First-principles data

r2SCAN run on FeNi (space group Pmma), (100) surface finished: workfunction = 4.89 eV
r2SCAN run on tetragonal TiVN₂ (space group #141) finished: r2SCAN full-QHA average linear CTE at 300 K = 6.5 ppm/°C, proportion of the positive part of the thermal expansion coefficient α at 300 K cancelled by phonons with Grüneisen parameter γ < 0, from the r2SCAN functional = 0.00 %
r2SCAN run on triclinic SnGe₅Si (space group #2) finished: calculated smallest direct gap = 0.29 eV
PET-MAD, harmonic, on a structure that the potential relaxed and DFT didn't run on monoclinic Y₃S₅ (space group #4) finished: lowest Γ-point optical phonon frequency from a machine-learned potential (negative if imaginary) = 21 cm^-1, MLIP highest zone-center phonon frequency without the non-analytical correction = 415 cm^-1, lowest cell-doubling zone-boundary phonon frequency (MLIP, imaginary modes shown as negative) = 11 cm^-1, most negative phonon frequency (MLIP, 0 if no imaginary modes) = 0 cm^-1, upper limit of the phonon spectrum predicted by an ML potential = 415 cm^-1, average phonon frequency from a machine-learning interatomic potential = 199 cm^-1
r2SCAN+DMFT at 600 K run on Ba2TiNbO6 (space group I41/amd), double counting: following, bands: r2scan, kelvin: 600 finished: proportion of states on the magnetic ions at the poorer edge of the DMFT band gap, defined as 0 if the gap is absent or set by a broad band = 0.00 %
r2SCAN run on cubic VGe (space group #221) finished: maximum local magnetic moment = 2.27 μB, volume magnetization μ0M = 0.00 T, absolute spin polarisation at the Fermi level = 0.00 %, ferromagnetic stabilization energy relative to the lowest competing magnetic order = -255 meV per magnetic atom
HSE06 run on orthorhombic LiSi₂N₃ (space group #36) finished: calculated Eg = 6.50 eV; vs experiment: optical gap 6.4 eV (the energy of exciton creation, at an unstated temperature, by diffuse reflectance)
r2SCAN run on monoclinic Pd₅Ag₂Si₃ (space group #11) finished: magnetization M = 0.00 Bohr magnetons per atom
r2SCAN+rVV10 run on triclinic Pd₂Au₂MoTe₅ (space group #2) finished: calculated density = 9.48 g/cm3, E_hull (compound itself excluded from the hull) = 48 meV atom⁻¹, energy of cohesion = 3.73 eV per atom, N(EF) = 0.30 per eV per atom
r2SCAN+rVV10 run on Ba2Bi2O7 (space group Imma) finished: compression modulus = 116 GPa
r2SCAN+rVV10 run on hexagonal BiHg₃Se₃SBr (space group #186) finished: elastic shear modulus = 15 GPa, elastic modulus (E) = 40 GPa
r2SCAN run on Hf2Nb2Mn6GaAl (space group P-3m1), (11-20) surface finished: surface energy σ = 2.08 J/m²
r2SCAN run on rhombohedral ScGaAl₂O₆ (space group #146) finished: formation energy = -3.09 eV per atom
r2SCAN run on hexagonal Mg₃Hf₅B₈ (space group #187), plane: (0 0 1), along: 1 0 0 finished: ideal strength τ_max for (001)[100] shear = 2.5 GPa, shear strain γ at the maximum of the stress–strain curve = 5 %
r2SCAN run on monoclinic Cu₂Ni₂Fe₅O₁₂ (space group #12) finished: calculated density = 5.43 g/cm3, energy of cohesion = 4.83 eV per atom
r2SCAN+rVV10 run on tetragonal Ag₅AlS₄ (space group #113) finished: average volume per atom = 20.2 Å³/atom